DFT results

## Pd₂Co₅ (C2/m)
PBEsol results
cell length a: 8.424 Å
unit cell dimension b: 2.580 Å
lattice constant c: 7.571 Å
mass density: 10.28 g cm⁻³
mean nearest-neighbour (NN) spacing: 2.448 Å
angle β between the conventional lattice vectors a and c: 94.51 degrees

## Ni₆BSi₂ (P-62m)
PBE results
volume per atom: 10.3 A^3/atom
expt.: volume = 10.38 Å³/atom (diffraction)

## ordered Ta₀.₅Nb₀.₅WSe₄ (Pmm2), (010) biaxial strain, ε_∥ = +1.6%, ε_⊥ = 0
rev-vdW-DF2 results
remark: doubtful
D(E) averaged from about 0.4 eV below to about 0.4 eV above E_F: 0.376 states/eV per atom

## Cu₇Ir (P4/mmm), ε_[110] = +1.5%, uniaxial
SevenNet-l3i5 (machine-learned potential) results
strain-induced change in total energy: 0.964 meV atom⁻¹
σ_uniaxial (tensile > 0): 1.600 GPa